Simulation summary

Calculations on intermetallic FeGa₃ (P4₂/mnm) with PBEsol yield a volume of 15 Å³/atom. As measured, it has a volume of 16.12 Å³/atom (diffraction).

Calculations on Mg₂AgAlTe₄ (magnesium silver aluminum telluride) (I4̄2m) with BEEF-vdW yield a formation energy of -0.6 eV/atom.

Calculations on AgCdInSe3 (Cm) (Cm order with 57% unlike pairs) with PBEsol yield an energy relative to the Cm order with 71% unlike pairs of 3.772 meV/atom.

Calculations on C₃H₃BrN₂O₃ (P2₁/m) with HSE06+D3 yield a lattice constant a of 6.838 Å, a lattice constant b of 6.384 Å, a lattice constant c of 7.030 Å, a density of 2.203 g/cm³, a mean distance to the nearest neighbour of 1.270 Å and a β of the conventional cell of 106.7 °.